orthorhombic AlB4Yb (space group Pbam, no. 55)
functional: GGA-PBEsol
volume per atom: 9.7 A^3/atom
experiment: volume = 9.93 Å³/atom (298 K, diffraction)

tetragonal Co2GaHf2 (space group P4/mbm, no. 127)
functional: r²SCAN
volume per atom: 15.8 A^3/atom

tetragonal B2Co2Zr (space group I4/mmm, no. 139)
functional: r²SCAN
volume per atom: 10.2 A^3/atom

monoclinic Ba7O16Yb (space group Cm, no. 8)
functional: PBE0
volume per atom: 16.5 A^3/atom

cubic dicalcium stannide
functional: r2SCAN+rVV10
volume per atom: 35.4 A^3/atom

tetragonal CdTc2Ti3 (space group P4/mmm, no. 123)
functional: r²SCAN
volume per atom: 16.1 A^3/atom

trigonal Mo3V2W4 (space group P-3m1, no. 164)
functional: r²SCAN
volume per atom: 15.2 A^3/atom

hexagonal diindium trisulfide (space group P6_1, no. 169)
functional: HSE
volume per atom: 27.0 A^3/atom
experiment: In2S3 (R-3c): volume = 21.83 Å³/atom (diffraction)

tetragonal thallium indium telluride (space group I4/mcm, no. 140)
functional: r2SCAN+rVV10
volume per atom: 33.0 A^3/atom
experiment: volume = 32.28 Å³/atom (diffraction)

orthorhombic LaN3Ta (space group Imma, no. 74)
functional: r²SCAN
volume per atom: 13.4 A^3/atom

hexagonal BPt2 (space group P6_3/mmc, no. 194)
functional: r²SCAN
volume per atom: 12.8 A^3/atom

trigonal Fe2Ga3 (space group P-3m1, no. 164)
functional: r²SCAN
volume per atom: 14.7 A^3/atom